crystal; space group; case; observed; functional; result
rhombohedral CoNi2Si4; #166; at the lattice parameters of PtNi2Si4; -; r2SCAN; "elastic constant C33 268.5 GPa; elastic constant C44 87.66 GPa; Poisson's ratio (Hill) 0.281; longitudinal sound velocity v_l (polycrystalline) 6.486 km/s; S-wave velocity of the polycrystalline material 3.578 km/s; Debye temperature from elastic wave velocities 497.7 K"
rhombohedral Mg3Cu2In2; #166; -; -; HSE06; "elastic constant C33 83.29 GPa; elastic constant C44 23.65 GPa; Poisson's ratio (Hill) 0.321; longitudinal sound velocity v_l (polycrystalline) 4.044 km/s; S-wave velocity of the polycrystalline material 2.079 km/s; Debye temperature from elastic wave velocities 257.9 K"
tetragonal YScSe; #129; at the lattice parameters of YScTe; -; PBEsol; "elastic constant C33 76.30 GPa; elastic constant C44 33.32 GPa; Poisson's ratio (Hill) 0.215; longitudinal sound velocity v_l (polycrystalline) 3.943 km/s; S-wave velocity of the polycrystalline material 2.375 km/s; Debye temperature from elastic wave velocities 270.5 K"
hexagonal Lu2AsTe; #194; -; -; PBEsol; "elastic constant C33 136.4 GPa; elastic constant C44 73.49 GPa; Poisson's ratio (Hill) 0.237; longitudinal sound velocity v_l (polycrystalline) 3.962 km/s; S-wave velocity of the polycrystalline material 2.325 km/s; Debye temperature from elastic wave velocities 265.3 K"
tetragonal Ti3NbRu2; #123; -; -; PBEsol; "elastic constant C33 276.3 GPa; elastic constant C44 84.77 GPa; Poisson's ratio (Hill) 0.307; longitudinal sound velocity v_l (polycrystalline) 6.181 km/s; S-wave velocity of the polycrystalline material 3.260 km/s; Debye temperature from elastic wave velocities 439.8 K"
tetragonal carbon dioxide; #136; -; CO2 (Pa-3): Poisson's ratio = 0.26 (80 K); HSE06+D3; "elastic constant C33 11.10 GPa; elastic constant C44 6.40 GPa; Poisson's ratio (Hill) 0.310"
tetragonal Cu5Cd2Al; #139; -; -; r2SCAN; "elastic constant C33 144.2 GPa; elastic constant C44 81.62 GPa; Poisson's ratio (Hill) 0.335; longitudinal sound velocity v_l (polycrystalline) 4.598 km/s; S-wave velocity of the polycrystalline material 2.292 km/s; Debye temperature from elastic wave velocities 318.5 K"
V2WNb2; R-3m; on the lattice of V2WMn2; -; r2SCAN; "elastic constant C33 519.8 GPa; elastic constant C44 95.48 GPa; Poisson's ratio (Hill) 0.427; longitudinal sound velocity v_l (polycrystalline) 6.469 km/s; S-wave velocity of the polycrystalline material 2.308 km/s; Debye temperature from elastic wave velocities 335.8 K"
tetragonal BaRu2GeP; #107; -; -; PBEsol; "elastic constant C33 72.38 GPa; elastic constant C44 55.07 GPa; Poisson's ratio (Hill) 0.228; longitudinal sound velocity v_l (polycrystalline) 4.478 km/s; S-wave velocity of the polycrystalline material 2.657 km/s; Debye temperature from elastic wave velocities 324.9 K"
Fe2NiSi; P4/mmm; -; -; r2SCAN; "elastic constant C33 309.3 GPa; elastic constant C44 81.63 GPa; highest spin magnetic moment among all atomic sites 2.584 μ_B"
tetragonal Pd4Ag2AlZn; #123; -; -; PBEsol; "elastic constant C33 191.3 GPa; elastic constant C44 84.91 GPa; Poisson's ratio (Hill) 0.340; longitudinal sound velocity v_l (polycrystalline) 4.769 km/s; S-wave velocity of the polycrystalline material 2.349 km/s; Debye temperature from elastic wave velocities 320.8 K"
rhombohedral ordered GaO3Br0.5Cl0.5; #160; -; -; HSE06; "elastic constant C33 10.08 GPa; elastic constant C44 5.91 GPa; Poisson's ratio (Hill) 0.247; longitudinal sound velocity v_l (polycrystalline) 2.575 km/s; S-wave velocity of the polycrystalline material 1.492 km/s; Debye temperature from elastic wave velocities 186.8 K"
MoZn5; P-62m; -; -; PBEsol; "elastic constant C33 232.7 GPa; elastic constant C44 69.89 GPa; Poisson's ratio (Hill) 0.331; longitudinal sound velocity v_l (polycrystalline) 4.734 km/s; S-wave velocity of the polycrystalline material 2.382 km/s; Debye temperature from elastic wave velocities 329.8 K"
tetragonal Nb3WMo4; #123; -; -; PBEsol; "elastic constant C33 428.1 GPa; elastic constant C44 75.09 GPa; Poisson's ratio (Hill) 0.325; longitudinal sound velocity v_l (polycrystalline) 5.895 km/s; S-wave velocity of the polycrystalline material 3.004 km/s; Debye temperature from elastic wave velocities 397.0 K"
trigonal ordered Ta0.5Nb0.5S0.5Se1.5; #164; 8 GPa; -; HSE06+D3(BJ); "elastic constant C33 191.9 GPa; elastic constant C44 4.34 GPa; Poisson's ratio (Hill) 0.381"
tetragonal Sc2Pt9Ga; #123; -; -; r2SCAN; "elastic constant C33 318.9 GPa; elastic constant C44 107.9 GPa; Poisson's ratio (Hill) 0.323; longitudinal sound velocity v_l (polycrystalline) 4.499 km/s; S-wave velocity of the polycrystalline material 2.299 km/s; Debye temperature from elastic wave velocities 307.8 K"